r²SCAN run on ScNb2Mn3 (space group P4/mmm, tetragonal), pressurized to 8 GPa finished: calculated band gap E_g = 0.00 eV
rMGGAC run on α-tellurium dioxide, -3% (110) biaxial strain finished: calculated band gap E_g = 3.52 eV; vs experimental value: unstrained TeO2 (α, P41212): optical gap = 3.75 eV
HSE12s+SOC run on TaSi (space group P-6m2, hexagonal) finished: calculated band gap E_g = 0.00 eV
GGA-PBEsol run on Pd2Si (space group P4/nmm) finished: calculated band gap E_g = 0.00 eV; vs experimental value: Pd2Si (P-62m): band gap = 0 eV (a metal, no gap)
r²SCAN+D3(BJ)-ATM run on RbAuO2 (space group Cmcm, orthorhombic) finished: calculated band gap E_g = 1.95 eV
M06-SX run on sodium niobate (space group P4mm, tetragonal) finished: calculated band gap E_g = 3.79 eV; vs experimental value: NaNbO3 (Pbcm): band gap = 3.4 eV (photoconductivity)
AM05 run on W2MoSnC4 (space group P3m1, trigonal) finished: calculated band gap E_g = 0.00 eV
OFR2 run on RuNi2Cu (space group P-6m2, hexagonal), uniaxial strain ∥ [1-100]: -2.25%, transverse dimensions constant finished: calculated band gap E_g = 0.00 eV
HSE run on TlIn3F4 (space group I4mm, tetragonal) finished: calculated band gap E_g = 1.67 eV
rMGGAC run on InAlP2 (space group P-4m2, tetragonal) finished: calculated band gap E_g = 2.12 eV; vs experimental value: Al0.5In0.5P (alloy, F-43m): smallest direct gap = 2.69 eV (film, 5 K)
HSEsol run on ScSn2 (space group Cmcm, orthorhombic) finished: calculated band gap E_g = 0.00 eV
GGA-PBEsol run on MgHgZnSe3 (space group P3m1, trigonal), -2% (11-20) biaxial strain finished: calculated band gap E_g = 0.22 eV